Simulation summary

copper thiophosphate [Pmn21] by rVV10 -> formation energy -0.3 eV/atom
Zr2Ga [I4/mcm] by BEEF-vdW -> lattice constant a 6.730 Å, lattice constant c 5.452 Å; vs observed: a = 6.712, c = 5.443 Å (CuAl2 type)
hexagonal InGaO3 [P63/mmc] by r2SCAN+rVV10 -> cohesive energy 4.88 eV per atom
vacancy-ordered double perovskite Rb2TeBr6 [Fm-3m], on the r2SCAN+rVV10 structure by HISS -> calculated band gap 2.6 eV; vs observed: optical gap = 2.07 eV (powder, UV-visible absorption edge)
monoclinic digallium triselenide by revPBE+D3 -> calculated least direct gap 1.20 eV; vs observed: band gap = 1.98 eV (β, 300 K, electrical)
sursassite (Mn2Al3Si3O11(OH)3) by vdW-DF2 -> lattice constant a 8.839 Å, lattice constant b 5.876 Å, lattice constant c 9.911 Å, cell angle β 109.26 degrees
211 MAX phase Nb2AlC by MS2 (remark: the same as without the splitting, since it is a metal in MS2) -> highest phonon at Γ with LO-TO splitting 651 cm⁻¹
VMoO5 [P4/n] by r2SCAN+rVV10 (remark: in its own antiferromagnetic order) -> net magnetic moment 0.0 μB/atom
beryllium silicate [R-3] by PBE0 -> electronic permittivity 2.70
Tl [P63/mmc] by hybrid DFT (HSE06) -> lattice constant a 3.559 Å, lattice constant c 5.505 Å; vs observed: a = 3.45, c = 5.514 Å (hexagonal)
zircon-type dysprosium vanadate by vdW-DF3-opt2 (remark: 4f levels left out) -> calculated band gap 2.9 eV; vs observed: optical gap = 3.72 eV (roughly, at an unstated temperature, by diffuse reflectance, on a polycrystal)
alpha-manganese(II) orthosilicate by PBEsol, at 300 K with vibrations, on the crystal relaxed again in that -> volume 11 Å³/atom; vs observed: volume = 11.61 Å³/atom (diffraction)
KInS2 [C2/c] by PBE+D3 -> volume 28 Å³/atom; vs observed: volume = 27.91 Å³/atom (diffraction)
strontium metatantalate [Pnma] by PBE+D3 -> volume 13 Å³/atom; vs observed: volume = 13.12 Å³/atom (diffraction)
CsCl-type ruthenium aluminide by optB88-vdW -> volume 14 Å³/atom; vs observed: volume = 13.39 Å³/atom (diffraction)
Bi4GeTe7 [P-3m1], on the r2SCAN+rVV10 structure by G₀W₀@r2SCAN -> calculated least direct gap 1.01 eV; vs observed: band gap = 0.22 eV (0 K, intrinsic conductivity against temperature)
Heusler Ru2MnGa [Fm-3m] by DFT (PBEsol) -> lattice constant a 5.914 Å; vs observed: a = 5.992 Å (L21, 298 K)
PbCu2O2 [C2/c] by r2SCAN0 -> formation energy -0.8 eV/atom
orthoferrite SmFeO3 by r2SCAN+D4 (remark: in its own antiferromagnetic order; 4f moments left out) -> net magnetic moment 0.0 μB/atom; vs observed: saturation moment per atom = 0.0082 μB (orthoferrite, in a saturating field, weak ferromagnetic moment of canted antiferromagnet)
lanthanum vanadate [P21/c], on the r2SCAN structure by mTASK -> calculated least direct gap 4.64 eV
claudetite (As2O3) [P21/c] by r2SCAN0 -> formation energy -1.3 eV/atom; vs observed: formation enthalpy = -313 kcal/mol for As4O6 (monoclinic, 298 K)
V2GeC [P63/mmc] by PET-OMAD, harmonic, on a structure that the potential relaxed and DFT didn't (remark: without LO-TO splitting) -> highest zone-center phonon frequency 698 cm-1
sodium bromate [P213] by HSEsol -> electronic permittivity 2.58
cubic double perovskite barium magnesium tungstate by r2SCAN, corrected for spin-orbit coupling -> formation energy -3.0 eV/atom